Computed values

At the GGA-PBEsol level, B2 MgAg [Pm-3m, no. 221] shows a volume per atom of 18 Å3/atom. Experiment gives MgAg (Pm-3m) a volume of 18.16 Å³/atom (diffraction).